LiGa [Fd-3m] by r²SCAN → E_form -0.36 eV/atom [observed: formation enthalpy = -69 kJ/mol (by direct reaction calorimetry)]
LiSnF3 [R3m] by r²SCAN → E_form -2.71 eV/atom